First-principles data

Task: estimate the Boltzmann equation in r²SCAN result for CsTlSn₂Te₆ (P1, no. 1) (temperature: 200).
Answer: direction-averaged lattice contribution to the thermal conductivity at 200 K from Boltzmann transport theory at the r2SCAN level 0.34 W/m-K, lattice thermal conductivity along the least conductive direction at 200 K (BTE, r2SCAN) 0.32 W/m-K, anisotropy factor κ_lat(max)/κ_lat(min) at T = 200 K from the BTE with the r2SCAN meta-GGA 1.08, r2SCAN Boltzmann-equation mean phonon linewidth relative to frequency at 200 K 2.5 % and off-diagonal share of the lattice thermal conductivity at 200 K from r2SCAN Boltzmann transport 16 %

Q: What does r²SCAN give for Ba₂MgUO₆ (Fm3̄m, no. 225)?
A: The mass density is 7.12 g/cc, the energy relative to competing phases is -18 meV per atom and the E_coh per atom is 6.14 eV/atom.

Q: What does r²SCAN give for EuOs₂P₂ (I4/mmm, no. 139)?
A: The mass density is 11.18 g/cc, the energy relative to competing phases is -56 meV per atom, the E_coh per atom is 5.83 eV/atom and the density of states at the Fermi level is 0.47 per eV per atom.

Q: What does r²SCAN give for W₃CoB₄ (Pmm2, no. 25)?
A: The cell volume per atom is 9.8 A^3/atom.

Task: estimate the r²SCAN+U result for MnFe₂O₄ (Cm, no. 8).
Answer: cell volume per atom 11.0 A^3/atom
As measured, MnFe2O4 (Fd-3m) has a volume of 10.96 Å³/atom (diffraction).

Q: What does r²SCAN give for TaVO₅ (Cmcm, no. 63)?
A: The formation energy per atom is -2.83 eV/atom.

Task: estimate the HSE result for Mg2CdAs2 (Cm).
Answer: calculated E_gap 0.53 eV

Q: What does r²SCAN give for Sr2NiTeO6 (Fm-3m)?
A: The largest atomic magnetic moment is 1.64 μ_B, the Js is 0.00 T and the energy by which FM order is favored over the best competing order is -53 meV per magnetic atom.

Task: estimate the r²SCAN+rVV10 result for Nb₂VS₄ (Pc, no. 7).
Answer: cell volume per atom 17.3 A^3/atom

Q: What does HSE give for K2HgPdF6 (Fm-3m)?
A: The largest atomic magnetic moment is 1.42 μ_B, the Js is 0.00 T and the energy by which FM order is favored over the best competing order is -29 meV per magnetic atom.

Task: estimate the an optimally tuned hybrid (PBE-based) result for RbTl3InF7 (P1).
Answer: tuned short-range Fock exchange fraction α 59.6 % and Wannier spread Ω of the orbital used for tuning 2.56 Å²

Task: estimate the r²SCAN result for Ta₃Re (Pm3̄n, no. 223).
Answer: cell volume per atom 17.2 A^3/atom

Task: estimate the HSE result for SiBrF3 (Aem2).
Answer: calculated E_gap 6.74 eV

Task: estimate the r²SCAN+D4 result for (C₄H₄N₂)(CNBr)₂ (C2/m, no. 12).
Answer: cell volume per atom 14.6 A^3/atom

Q: What does r²SCAN give for NaVP₂S₆ (Fdd2, no. 43)?
A: The cell volume per atom is 23.9 A^3/atom.

Task: estimate the HSE result for TlCN (P4/nmm, no. 129).
Answer: cell volume per atom 21.4 A^3/atom

Q: What does the RPA on formation and cohesion (on PBEsol's orbitals) give for YPb3 (Pm-3m)?
A: The ACFDT-RPA formation energy is -0.35 eV/atom and the cohesive energy in the random-phase approximation is 3.46 eV/atom.
In experiments on it, the formation enthalpy is -112.1 kJ/mol (direct isoperibol calorimetry).

Q: What does a learned potential, which relaxed it where DFT didn't give for Y2Fe8Co9 (R-3m)?
A: The MLIP equilibrium volume V0 is 13.06 A^3/atom, the formation energy E_f from a purely MLIP-based relaxation is -0.104 eV/atom and the ML-potential energy above competing phases at the potential's own optimised structure is 27 meV per atom.

Task: estimate the r²SCAN+U result for KVF3 (R-3m).
Answer: largest atomic magnetic moment 2.25 μ_B, Js 0.00 T and energy by which FM order is favored over the best competing order -85 meV per magnetic atom

Q: What does r²SCAN give for Ba₆AsN₃ (P6₃/m, no. 176)?
A: The formation energy per atom is -0.76 eV/atom.

Task: estimate the r²SCAN+U+rVV10 result for 3R-AgCrO₂.
Answer: magnetization M 0.00 μB/atom

Q: What does r²SCAN+U give for Ra₂NbMoO₆ (Fm3̄m, no. 225)?
A: The cell volume per atom is 14.4 A^3/atom.

Task: estimate the r²SCAN+U+rVV10 result for VMoF₆ (P4/mmm, no. 123).
Answer: largest atomic magnetic moment 1.65 μ_B, Js 0.00 T and energy by which FM order is favored over the best competing order -59.9 meV per magnetic atom

Task: estimate the r²SCAN+rVV10 result for La3HfSb5 (P-31m).
Answer: cell volume per atom 31.1 A^3/atom

Task: estimate the r²SCAN result for V₃CN (Cmcm, no. 63).
Answer: cell volume per atom 9.5 A^3/atom

Task: estimate the r²SCAN result for VMnBe4 (F-43m).
Answer: magnetization M 0.00 μB/atom

Q: What does r²SCAN+U fit to orders give for Tl₂NiMnCl₆ (P4/mmm, no. 123)?
A: The spin-wave bandwidth (total-energy mapping method) is 116 meV, the Curie–Weiss temperature ΘCW from exchange parameters fitted to magnetic orderings is -251 K, the spin-wave velocity vsw from exchange constants fitted to different magnetic orders is 14.1 km s⁻¹ and the Néel temperature in the mean-field approximation from a fit to the energies of magnetic configurations is 366 K.

Q: What does r²SCAN+rVV10 give for BaSm₂O₄ (Pnma, no. 62)?
A: The cell volume per atom is 16.4 A^3/atom.

Q: What does r²SCAN+U give for Cr₃F₈ (C2/m, no. 12)?
A: The calculated E_gap is 2.07 eV.

Q: What does r²SCAN+U+rVV10 give for CsCrCl₂F (Cc, no. 9)?
A: The mass density is 3.77 g/cc and the energy relative to competing phases is 28 meV per atom.

Q: What does r²SCAN give for Ag₂Se (P4₂/m, no. 84)?
A: The magnetization M is 0.00 μB/atom.

Q: What does GGA-PBE give for Ti5NbSb2 (P-4m2)?
A: The G is 20 GPa and the Young modulus is 57 GPa.